Computed values

Crystal & Space group & System & Method & Result & lab value \\
\hline
CuIn2AsTe2 & I-4m2, tetragonal & - & HSE06 & calculated smallest direct gap 0.614 eV & - \\
ordered In0.5Ga0.5N & P-4m2, tetragonal & +1% biaxial strain in the (100) plane & HSE06 & calculated smallest direct gap 1.253 eV & In0.5Ga0.5N (alloy, wurtzite, P63mc): band gap 1.75 eV (film, 295 K, optical absorption) \\
Ga3BP4 & R3m, rhombohedral & - & HSE06 & calculated smallest direct gap 1.492 eV & - \\
wurtzite InN & P63mc & +3% uniaxial strain along [1-100], other dimensions held & HLE16 & calculated smallest direct gap 0.453 eV & unstrained InN (wurtzite, P63mc): band gap 0.7 eV (298 K, approximate) \\
Y3Ag3ZrTe8 & R-3m, rhombohedral & on the lattice of Y3In3ZrTe8 & rMS-RPBEl & calculated smallest direct gap 0.644 eV & - \\
CsRbGeBr4 & I4mm & +2% biaxial strain in the (110) plane, other dimensions held & r2SCAN+D3(BJ)-ATM & calculated smallest direct gap 1.400 eV & - \\
ordered GaTe0.25S0.75 & P3m1, trigonal & -0.75% biaxial strain in the (0001) plane & ωB97X & calculated smallest direct gap 5.191 eV & - \\
SnO2 & C2/m, monoclinic & - & MN15-L & calculated smallest direct gap 2.828 eV & SnO2 (P42/mnm): band gap 3.5 eV (n-type electrode) \\
K3TaSeTe3 & R3m, rhombohedral & - & r²SCAN & calculated smallest direct gap 1.616 eV & - \\
CsLiS & R-3m, rhombohedral & - & RS-DDH & calculated smallest direct gap 2.703 eV & - \\
COS & R3m & - & PBEsol+D3 & calculated smallest direct gap 4.204 eV & - \\
ordered Mg0.5Zn0.5SnAs2 & I-4, tetragonal & -1% biaxial strain in the (100) plane & LC-ωPBE & calculated smallest direct gap 5.495 eV; energy relative to the unstrained cell 1.583 meV/atom; mean in-plane stress, positive in tension -1.019 GPa & - \\
HI & Cmc21, orthorhombic & at 1 GPa & LDA & calculated smallest direct gap 2.699 eV & - \\
BeTe & F-43m, cubic & +1% biaxial strain in the (111) plane & DD-PBE0 & calculated smallest direct gap 4.289 eV & unstrained BeTe (F-43m): smallest direct gap 4.2 eV \\
ordered Cs0.5Rb1.5S & P-4m2, tetragonal & on the lattice of CsRb3Se2 & HSE03 & calculated smallest direct gap 2.427 eV & - \\
ScAs3Se2Te4 & R3m, rhombohedral & - & PBE0 & calculated smallest direct gap 1.381 eV & - \\